First-principles data

* tetragonal CoAg₂SiO₄ [I-42m]: SevenNet-0 (machine-learned potential) cell volume per atom 13.4 Å³ per atom
* tetragonal In₂Co [I4/mcm]: PBEsol cell volume per atom 18.2 Å³ per atom [expt.: In2Co (Fddd): volume = 18.46 Å³/atom (diffraction)]
* TaNb2Pd6Al3 [Cmmm]: PET-OMAD-S (machine-learned potential) cell volume per atom 14.9 Å³ per atom
* tetragonal In₄Sb₃Se [I-42m]: PBEsol cell volume per atom 34.4 Å³ per atom
* monoclinic Ba₂N₂Br [C2/c], -2.4% uniaxial deformation along [100]: PBEsol cell volume per atom 23.7 Å³ per atom
* tetragonal Al₆NiCo₃Ti₂ [I4mm]: r²SCAN cell volume per atom 12.9 Å³ per atom
* orthorhombic SiS₂: rVV10 cell volume per atom 24.4 Å³ per atom [expt.: volume = 24.65 Å³/atom (diffraction)]
* tetragonal Ag₂CaBaTe₂F₂ [P4mm], pressure: 1 GPa: r²SCAN cell volume per atom 22.6 Å³ per atom
* tetragonal Pd₅Ti₃ [P4/mmm], biaxially strained by +3% in the (001) plane: N12 cell volume per atom 15.7 Å³ per atom
* orthorhombic Pb₃Si₃Ge₂ [Pmm2]: HSE12s cell volume per atom 27.5 Å³ per atom
* monoclinic CdAg₂GeSe₂S₂ [C2]: LDA cell volume per atom 23.3 Å³ per atom
* orthorhombic AgLiLa₄Mg₆ [Fmm2]: HSEsol cell volume per atom 26.7 Å³ per atom